[GGA-PBEsol] bcc tantalum, +2% uniaxial deformation along [001]: resistivity from phonons at 300 K (in the basal plane) = 12.74 μΩ cm, resistivity from phonons at 300 K (along c) = 13.46 μΩ cm, electron-phonon coupling constant λ = 0.963, electrons' mean free path at 300 K = 3.567 nm [experiment: unstrained Ta (Im-3m): resistivity 13.5 μΩ cm (bulk), resistivity 12.45 μΩ cm (293 K), electron–phonon coupling constant 0.73 (tunnelling)]
[r²SCAN] monoclinic AlCdTi6Zn4 (C2/m, No. 12) (remark: doubtful): magnetic moment = 0.5 μB/atom
[PET-MAD-S 1.6 (machine-learned potential)] orthorhombic As2BaCuSr (Cmc21, No. 36), strained +3% in shear between [001] and [010] (remark: doubtful: it relaxed to a cell whose proportions differ from the given one's by over 8%): energy relative to the unstrained cell = -0.508 meV/atom, shear stress = 0.276 GPa
[PET-OMat-S (machine-learned potential)] tetragonal Fe2NScW (P4/mmm, No. 123): formation energy = -0.1 eV/atom
[LDA] trigonal AlSnTe3 (P-31m, No. 162): bulk modulus = 28 GPa
[GGA-PBEsol] Sn2PAs (R3m): electron effective mass = 0.37 m_e
[PET-OMAD-S (machine-learned potential)] GaAs (C2/m): volume = 23 Å³/atom [experiment: GaAs (F-43m): volume 22.59 Å³/atom (diffraction)]
[r²SCAN] trigonal Cd8S3SeTe4 (P3m1, No. 156): formation energy = -0.6 eV/atom
[SevenNet-l3i5 (machine-learned potential)] rhombohedral BaCdO2 (R-3m, No. 166): lowest optical phonon at the zone centre (negative if imaginary) = 67.28 cm⁻¹
[r²SCAN] hexagonal Al2LaPd4Y (P-6m2, No. 187): formation energy = -0.9 eV/atom
[GGA-PBEsol] rhombohedral AuHK2 (R-3m, No. 166): volume = 28 Å³/atom
[vdW-DF3-opt1] CdZn3S2Se2 (Amm2): formation energy = -0.7 eV/atom
[PET-OMAD-S (machine-learned potential)] monoclinic Al5AsGaP5 (Cm, No. 8), (001) in-plane biaxial strain of +1%: volume = 21 Å³/atom
[GGA-PBEsol] orthorhombic CsScTe2 (Ama2, No. 40) (remark: without LO-TO splitting): highest zone-center phonon = 315 cm-1
[r2SCAN+D3(BJ)] rhombohedral lanthanum dibromide (LaBr2) (R3m, No. 160), (0001) in-plane biaxial strain of -1.2% (remark: without LO-TO splitting): highest zone-center phonon = 188 cm-1
[GGA-PBEsol] tetragonal Ag2Au4CdZn (I4/mmm, No. 139): density of states within about 0.2 eV of the Fermi level = 0.287 states/eV per atom